According to HSE06@PBE, a neutral Cl vacancy in NbS2Cl2 in C2/m (30-atom cell) has a calculated gap between filled and empty levels of 1.228 eV, a net spin moment of the cell of 1 μB and a largest spin moment on one atom of 0.492 μB.
At the GGA-PBE level, HfVO4 in #22 (remark: doubtful) shows a density of states within about 0.4 eV of the Fermi level of 0.432 states/eV per atom and a spin polarisation near the Fermi level of 95.86 %.
At the revTPSS level, the (11-20) face of ordered In0.5Al0.5Sb in #160 (film 4.5 angstroms in thickness) shows an ionization energy of 5.04 eV.
At the LAK level, fcc Li shows a volume of 20.9 Å³/atom. When it is measured, the volume is 21.35 Å³/atom (diffraction).
At the GGA-PBEsol level, a Cl atom occupying an O lattice site (site 1 of 3) in Ta2O5 in #55 (1 out of 20) shows a net spin moment of the cell of 0.907 μB and a largest spin moment on one atom of 0.197 μB.
At the r²SCAN level, the (10-10) face of VMoN2 in #164 (film 4.9 angstroms in thickness) shows a density of states within about 0.2 eV of the Fermi level of 0.501 states/eV per atom.
According to GGA-PBEsol, the (10-10) face of Mg2ZnO3 in #164 (film 5.2 angstroms in thickness) has an ionization energy of 5.59 eV.
According to GGA-PBE, the (100) face of NaMnP in #129 (film 5.6 angstroms in thickness) has a density of states within about 0.2 eV of the Fermi level of 0.534 states/eV per atom, a spin polarisation near the Fermi level of -50.38 % and a largest spin moment on one atom of 2.588 μB.
At the GGA-PBEsol level, Y3ScGaInN6 in #8 shows a hole mass (harmonic mean over directions) of 0.393 m_e.
According to GGA-PBEsol, Al2CTe in R3m has a lattice constant a of 3.625 Å, a lattice constant c of 19.98 Å, a density of 4.240 g/cm³, a mean distance to the nearest neighbour of 2.142 Å and a shortest distance between two atoms of 1.933 Å.
According to MACE-MPA-0 (machine-learned potential), a Pb atom occupying a Sb lattice site in Ti3Sb in #223 (1 out of 8) has a substitution energy of 1.26 eV.
At the HSE level, a neutral Mg-site vacancy in ordered Mg0.5Zn0.5O in #166 (28-atom supercell) shows a calculated widest gap near the Fermi level of 3.932 eV, a calculated gap between filled and empty levels of 0.000 eV, a net spin moment of the cell of 2 μB and a largest spin moment on one atom of 0.196 μB. In experiments on Mg0.5Zn0.5O (alloy, P63mc), the band gap is 4.5 eV (film).
At the MS2 level, a (010)-oriented slab of TiGeSi (≈8-Å-thick layer with the outermost Ge substituted by Ta, indices in the ordered crystal's lattice basis) shows a work function of 3.90 eV.
At the LDA level, a two-dimensional structure of 3R-NbS2 in #160 (3 ML) shows a work function of 6.40 eV.
At the GGA-PBE level, TaV2NbO10 in #38 (remark: doubtful: the cell and its end members may not have kept one structure) shows an energy of mixing from Ta3NbO10 and V3NbO10 in the Amm2 structure of 16.19 meV/atom.
According to RPBE+D3, P substituting for Se (next to 3 In) in InGaSe2 in R3m (1 in 14) has a calculated widest gap near the Fermi level of 0.225 eV and a calculated gap between filled and empty levels of 0.000 eV.
At the GGA-PBEsol level, Co4Ag5Sn3 in #156 shows a lattice constant a of 4.414 Å, a lattice constant c of 11.09 Å, a density of 10.04 g/cm³, a mean distance to the nearest neighbour of 2.593 Å and a mean distance from Co to its 8 nearest neighbours of 2.682 Å.
According to PBEsol+D3(BJ), a Sn atom occupying an Al lattice site (site 2 of 3) in ordered Al1.5Ga0.5O3 in #146 (dopant: Sn, 8.33%) has a calculated widest gap near the Fermi level of 3.271 eV and a calculated gap between filled and empty levels of 0.000 eV. Experiment gives Al1.5Ga0.5O3 (alloy, R-3c) a band gap of 7.88 eV (film, XPS energy-loss onset).
At the GGA-PBEsol level, TiMoN2 in #187 shows a lattice constant a of 2.840 Å, a lattice constant c of 5.525 Å, a density of 7.394 g/cm³, a mean distance to the nearest neighbour of 2.136 Å and a shortest distance between two atoms of 2.129 Å.
According to r²SCAN+rVV10, a two-dimensional structure of CdI2 in #160 (2 ML) has a hole mass (harmonic mean over directions) of 0.637 m_e.
According to PET-OMat-S+D3(BJ) (machine-learned potential), the (11-20) face of ordered InAs0.5Sb0.5 in #156 (film 6.7 angstroms in thickness) has a surface energy of 0.53 J/m2.
At the LDA level, the (10-10) face of Mg5Pb in #189 (film 9.6 angstroms in thickness) (remark: doubtful: it includes the strain energy of another functional's geometry) shows a surface energy of 0.77 J/m2.
According to MACE-MPA-0+D3(BJ) (machine-learned potential), LaLu5ScAlO12 in #8 has an elastic Debye temperature of 357.8 K.
At the optB88-vdW level, a neutral Si-site vacancy (8-fold site) in Sr5Si3 in #140 (32-atom supercell) shows a density of states within about 0.4 eV of the Fermi level of 0.467 states/eV per atom.